DFT results

In experiments on GaP0.5As0.5 (alloy, F-43m), the band gap is 2.0 eV (300 K). According to DFT (LDA), ordered GaP₀.₅As₀.₅ in #115 has a calculated band gap of 1.13 eV.

In experiments on unstrained AlSb (cubic, F-43m), the band gap is 1.62 eV (298 K). According to GW (G0W0@PBE), AlSb (aluminum antimonide) in #216 (+4.5% biaxial strain in the (111) plane, other dimensions held) has a calculated band gap of 1.05 eV.

According to DFT-PBE, GeSc₂Te₄ in #119 (remark: doubtful: the gap is so narrow that the bands may be crossed or inverted) has a calculated band gap of 0.14 eV.

According to DFT-PBEsol, Nb₄CN₃ in #65 has a calculated band gap of 0.00 eV.

According to DFT (r2SCAN), RuTaO4 in Cmmm (at 5 GPa) has a calculated band gap of 0.00 eV.

Measurements on SiHfO4 (amorphous) find a band gap of 6.0 eV. According to PBE0, SiHfO₄ in #65 has a calculated band gap of 4.27 eV.

According to PBE0@PBE, Ga₂AlP₃ in #156 (+1% biaxial strain in the (11-20) plane) has a calculated band gap of 2.90 eV.

Measurements on Ba0.5Sr0.5TiO3 (alloy, Pm-3m) find an optical gap of 3.2 eV (film, spin-coated at 8000 rpm on Si, annealed at 850 C, Tauc plot from reflectance). According to TPSS, ordered Ba₀.₅Sr₀.₅TiO₃ in #225 has a calculated band gap of 1.96 eV.

At the PBEsol0 level, Li₂FeO₃ in #36 (-2% biaxial strain in the (100) plane) (remark: doubtful: the cells may differ in a second way, such as a distortion that only some of them made, so their differences needn't come from the stated change) shows a calculated band gap of 2.52 eV.

At the WC level, a sheet of MgAl2Se4 shows a calculated band gap of 1.27 eV.

At the rev-vdW-DF2 level, Pb₂OSe in #115 shows a calculated band gap of 0.00 eV.

Experiment gives YCu3Te3 (trigonal, P-3) a band gap of 0.72 eV (thermal gap from conductivity). According to DFT (LDA), YCu₃Te₃ in #148 has a calculated band gap of 0.53 eV.